{"formula": "orthorhombic BaAg₂SiS₃Se", "sg": "No. 36", "xc": "r²SCAN", "ΔEf [eV per atom]": -1.05}
{"formula": "Ta2AlWN2", "sg": "P21/m", "xc": "r²SCAN", "atomic volume [Å³/atom]": 12.3}
{"formula": "hexagonal WSSe", "sg": "No. 187", "case": "(0001)-plane biaxial strain: -0.5%", "xc": "GLLB-SC", "theoretical Eg (direct) [eV]": 1.267, "experiment": "WSSe (alloy, P63/mmc): optical gap = 1.77 eV (1 layer, micro-photoluminescence peak)"}
{"formula": "tetragonal Mn₈Sn", "sg": "No. 139", "xc": "r²SCAN", "average DOS within approximately ±0.2 eV of the Fermi level [states/eV per atom]": 1.002}